DFT results

compound & space group & functional & remark & average volume per atom [A^3/atom] & observed \\
\hline
Na4Cd4P2BiSb & #6 & DFT-r2SCAN & - & 25 & - \\
titanium tin sulfide TiSnS4 & #12 & r2SCAN+D3(BJ) & - & 21 & - \\
Co-Pt-Mn compound Co4Pt3Mn2 & #12 & DFT-r2SCAN & doubtful: it relaxed to a cell whose proportions differ from the given one's by over 8% & 13 & - \\
cesium thallium chloride Cs4TlCl5 & #79 & MACE-MPA-0 (machine-learned potential) & - & 42 & - \\
A15 Nb3Au & - & DFT-r2SCAN & - & 18 & volume 17.66 Å³/atom (diffraction) \\
sodium cadmium arsenide NaCd4As3 & #166 & DFT-r2SCAN & - & 25 & volume 24.12 Å³/atom (200 K, diffraction) \\
MgB2S4 & #87 & r2SCAN+D3(BJ)-ATM & - & 17 & - \\
Cd5Pb3S2Se2Te4 & #69 & DFT-r2SCAN & - & 28 & - \\